r2SCAN+rVV10 predicts that NaHSe (R-3m) has a shear modulus of 10.9 GPa and a Young's modulus E of 28 GPa. Measurements on ZrO2 (monoclinic, P21/c) find a shear modulus of 96 GPa (polycrystal, 298 K). Measurements on ZrO2 (phase not stated) find a Young's modulus of 200 GPa. DFT-r2SCAN gives ZrO2 (No. 60) a shear modulus of 63 GPa and a Young's modulus E of 164 GPa. DFT-r2SCAN predicts that OsScB2 (No. 62) has a shear modulus of 139.2 GPa and a Young's modulus E of 350 GPa. DFT-r2SCAN predicts that Zn3S4 (C2/c) has a shear modulus of 22.6 GPa and a Young's modulus E of 61 GPa. DFT-r2SCAN predicts that ReCuN2 (No. 194) (NM calculation) has a shear modulus of 116 GPa and a Young's modulus E of 306 GPa. DFT-r2SCAN predicts that NbSbO4 (No. 33) has a shear modulus of 43 GPa and a Young's modulus E of 107 GPa. DFT-r2SCAN predicts that KBaTiTaO6 (R3m) has a shear modulus of 51 GPa and a Young's modulus E of 134 GPa. r2SCAN+rVV10 predicts that GaLiH4 (No. 121) has a shear modulus of 10.9 GPa and a Young's modulus E of 27.5 GPa. r2SCAN+U gives MnNiF6 (No. 148) a shear modulus of 40 GPa and a Young's modulus E of 90 GPa. r2SCAN+U predicts that Mo3Zn2O8 (No. 186) has a shear modulus of 75 GPa and a Young's modulus E of 199 GPa. DFT-r2SCAN predicts that Th4Si3Te2 (P-3m1) has a shear modulus of 41 GPa and a Young's modulus E of 105 GPa. r2SCAN+U gives CdNiF6 (P312) a shear modulus of 22 GPa and a Young's modulus E of 59 GPa. Experimentally, Y2O3 (Ia-3) has a shear modulus of 65.9 GPa (ceramic, dynamic elastic sphere resonance). Experimentally, Y2O3 (bixbyite, Ia-3) has a Young's modulus of 175 GPa. DFT-r2SCAN predicts that Y2O3 (Pbcn) has a shear modulus of 72 GPa and a Young's modulus E of 187 GPa. As measured, CoLiO2 (R-3m) has a shear modulus of 80 GPa (pulse-echo ultrasound) and a Young's modulus of 198 GPa (pulse-echo ultrasound). r2SCAN+U gives layered CoLiO2 (No. 166) a shear modulus of 105 GPa and a Young's modulus E of 260 GPa. DFT-r2SCAN predicts that Sm2VO8P (No. 119) has a shear modulus of 49 GPa and a Young's modulus E of 132 GPa. DFT-r2SCAN gives NbULiO6 (No. 14) a shear modulus of 55 GPa and a Young's modulus E of 140 GPa.